First-principles data

PdMnCs₂Br₆ in Fm3̄m by r2SCAN+U+rVV10 → cell volume per atom 30.0 Å^3/atom
Ag₃Cs₃Sb₂ in R3̄m, temperature: 600, doping: 20 by scattering in proportion to the density of states in r2SCAN with spin-orbit coupling → S (n-type, 10²⁰ cm⁻³, 600 K, τ ∝ 1/DOS) -87 μV K⁻¹, thermopower at p = 10²⁰ cm⁻³ and T = 600 K with a scattering rate proportional to the density of states 278 μV K⁻¹
FeMn₃U₂Ge₄ in C2/m by r2SCAN → largest local moment 3.65 μ_B, net magnetization 0.53 T, magnitude of the spin polarisation of the Fermi-level density of states 49 %, ferromagnetic stabilization energy relative to the lowest competing magnetic order -54 meV per magnetic atom
RhFe₂Si in R3̄m by r2SCAN → largest local moment 3.16 μ_B, net magnetization 1.26 T, magnitude of the spin polarisation of the Fermi-level density of states 9 %, ferromagnetic stabilization energy relative to the lowest competing magnetic order 138 meV per magnetic atom
MnC2O5 in Fdd2 by PBE → largest local moment 3.97 μ_B, net magnetization 0.00 T, ferromagnetic stabilization energy relative to the lowest competing magnetic order -10 meV per magnetic atom
Ni₄Np₃Ge₄ in Immm by r2SCAN → ΔH_f -0.56 eV atom⁻¹
SnSiO₄ in I4₁/amd by PBE → ΔH_f -2.02 eV atom⁻¹
PaCsSe₃ in Pm3̄m by r2SCAN+rVV10 → mean sound velocity (Debye average) 2.43 km/s, maximum speed of sound in any direction 4.78 km/s, min. single-crystal sound speed (all directions) 1.78 km/s, acoustic impedance Z (polycrystal) 24.5 MRayl, Cahill minimum thermal conductivity κ_min at room temperature 0.44 W/(m K)
WVCr₂O₈ in Immm by r2SCAN+U → density 6.30 g/cc
CaLi₂As₂ in I4/mmm by r2SCAN+rVV10 → density 3.59 g/cc, signed distance to the hull of all other phases (positive above) 25 meV atom⁻¹, cohesive energy (E_coh) 3.26 eV atom⁻¹, electronic density of states at the Fermi level N(E_F) 0.10 per eV per atom
SiCCl₂F₆ in P2₁ by r2SCAN+rVV10 → density 2.24 g/cc, signed distance to the hull of all other phases (positive above) 38 meV atom⁻¹, cohesive energy (E_coh) 4.30 eV atom⁻¹
PtCs₂Te₂ in Immm by optB86b-vdW → density 6.36 g/cc, signed distance to the hull of all other phases (positive above) -51 meV atom⁻¹
Co₂Rb₂O₅ in C2/c by r2SCAN+U → calculated band gap E_g 1.78 eV
Ni₂LaSi₅ in P4mm by r2SCAN → net spin moment 0.00 Bohr magnetons per atom
europium(II) carbonate in Pmmn by r2SCAN → cell volume per atom 11.5 Å^3/atom
PtMnO₃ in R3̄ by r2SCAN with spin-orbit coupling, self-consistent → MCA constant K from self-consistent r2SCAN calculations 0.37 MJ/m³, MAE per magnetic atom (r2SCAN, self-consistent) 0.130 meV
CrHfGe in I4/mmm, spin polarisation off by r2SCAN → shear elastic modulus 81 GPa, Young's modulus E 210 GPa
BaSnS₂O₈ in C2 by PBE → density 3.99 g/cc, signed distance to the hull of all other phases (positive above) 21 meV atom⁻¹, cohesive energy (E_coh) 4.79 eV atom⁻¹
Pd₂MnF₆ in P3̄1m by r2SCAN+U → ΔH_f -1.92 eV atom⁻¹
RuAgF₆ in P4₂/mcm by r2SCAN → ΔH_f -1.84 eV atom⁻¹
silver tetrafluoroaurate in I4/mcm by vdW-DF3-opt2 → ΔH_f -1.17 eV atom⁻¹
CuK₄F₅ in R3̄m by HSE06 → calculated E_g^dir 5.28 eV
In₃Ag₃Pd₄Ba₂ in Pmm2 by r2SCAN → cell volume per atom 22.6 Å^3/atom
InRh₂Ce in I4/mmm by PBE → cell volume per atom 19.2 Å^3/atom
rock-salt magnesium sulfide by evGW0 from r2SCAN → smallest direct gap from eigenvalue self-consistent GW0 5.93 eV
BeLiBN₂ in P3m1 by r2SCAN → ΔH_f -1.00 eV atom⁻¹
Hf3B4Bi3 in P-3m1 by r2SCAN+rVV10 → cell volume per atom 17.6 Å^3/atom
Sc3CNF2 in P2/m by r2SCAN+rVV10 → net spin moment 0.00 Bohr magnetons per atom
Mn₃Cs₂Se₄ in Ibam by r2SCAN → density 4.62 g/cc, signed distance to the hull of all other phases (positive above) -90 meV atom⁻¹, cohesive energy (E_coh) 3.59 eV atom⁻¹
CdRuPu₂ in P4/mmm by PBE → largest local moment 5.42 μ_B, net magnetization 0.58 T, magnitude of the spin polarisation of the Fermi-level density of states 45 %, ferromagnetic stabilization energy relative to the lowest competing magnetic order -13 meV per magnetic atom
dibarium ferrite in P6̄m2 by r2SCAN → largest local moment 3.79 μ_B, net magnetization 0.00 T, ferromagnetic stabilization energy relative to the lowest competing magnetic order -330.6 meV per magnetic atom; vs measured: BaFeO2.5 (monoclinic vacancy-ordered perovskite, P21/c): ordered moment 4.2 μB (for Fe, 300 K, neutron powder diffraction)
lithium aluminum oxide in Pmmn by r2SCAN → calculated band gap E_g 7.11 eV